Q: What does GGA-PBEsol give for Mg$_3$SeTe$_2$ (I$\bar{4}$m2, tetragonal) (remark: doubtful)?
A: The average volume per atom is 30.8 Å^3/atom.

Task: estimate the PBE+D3 result for AlBP$_2$ (R3m, rhombohedral).
Answer: average volume per atom 15.9 Å^3/atom

Task: estimate the rigid-ion Morse (force field) result for Cu2O (Pn-3m) (+1.5% biaxial strain in the (001) plane).
Answer: average volume per atom 12.9 Å^3/atom
When unstrained Cu2O (Pn-3m) is measured, the volume is 12.97 Å³/atom (diffraction).

Q: What does PET-OMat-S (machine-learned potential) give for aluminum antimonate (AlSbO$_4$) (C222$_1$, orthorhombic) (at 1.5 gigapascals)?
A: The average volume per atom is 16.4 Å^3/atom.

Q: What does r²SCAN give for LaTi$_3$Si$_4$ (Pm, monoclinic) ((010) biaxial strain, ε = -1.2%)?
A: The average volume per atom is 17.5 Å^3/atom.

Q: What does PBE+D3(BJ) give for TiAsCl (P3m1, trigonal) ((0001) biaxial strain, ε = +2%)?
A: The average volume per atom is 21.0 Å^3/atom.

Q: What does PET-OMAD-S (machine-learned potential) give for CsBiO$_3$ (Pm$\bar{3}$m, cubic)?
A: The average volume per atom is 16.1 Å^3/atom.

Q: What does SCAN give for TaWN$_2$ (P$\bar{6}$m2, hexagonal)?
A: The average volume per atom is 10.4 Å^3/atom.